Calculated properties

the nickel copper carbide Ni6Cu2C (Fm-3m) was studied in HSEsol, where its volume per atom equals 10.0 Å³/atom.
Within MACE-MPA-0+D3(BJ) (machine-learned potential), In3GaSe4 (R3m) (+0.8% uniaxial strain along [11-20]) is found to have a volume per atom of 29.0 Å³/atom.
Within r2SCAN+rVV10, the Rh-Cu-Al compound RhCu3Al4 (P4/mmm) is found to have a volume per atom of 12.9 Å³/atom.
the Mo-W compound MoW7 (P4/mmm) was studied in r2SCAN, where its volume per atom equals 15.9 Å³/atom.
the cesium copper phosphide CsCu4P3 (R-3m) was studied in r2SCAN, where its volume per atom equals 18.5 Å³/atom.
the titanium nitride TiN (P-62m) was studied in PBEsol, where its volume per atom equals 10.3 Å³/atom. Measurements on TiN (Fm-3m) find a volume of 9.51 Å³/atom (diffraction).
Au2V4CN (P-3m1) was studied in r2SCAN, where its volume per atom equals 12.3 Å³/atom.
Si2C (I-4m2) was studied in SG4, where its volume per atom equals 12.7 Å³/atom.
the Sc-Pt-Au-In compound Sc6PtAuIn4 (I4/mmm) was studied in r2SCAN, where its volume per atom equals 21.2 Å³/atom.
Al3In2MgY3La3 (Imm2) was studied in HSE06, where its volume per atom equals 27.1 Å³/atom.
Within GAM, Ca4N2ClI (R-3m) (+2.4% (11-20) biaxial strain) is found to have a volume per atom of 22.7 Å³/atom.
Within PBEsol, the Rh-Cu compound RhCu2 (P-62m) is found to have a volume per atom of 12.5 Å³/atom.
CdHg2SeTe2 (Imm2) (under an applied pressure of 3 GPa) was studied in PBEsol, where its volume per atom equals 30.5 Å³/atom.
Within PBEsol, LiInAs (P-3m1) is found to have a volume per atom of 22.5 Å³/atom.
Within r2SCAN, AlNO4 (I-4) is found to have a volume per atom of 10.9 Å³/atom.
Within WC, the lithium silver aluminum telluride LiAg2Al3Te6 (P31m) is found to have a volume per atom of 26.1 Å³/atom.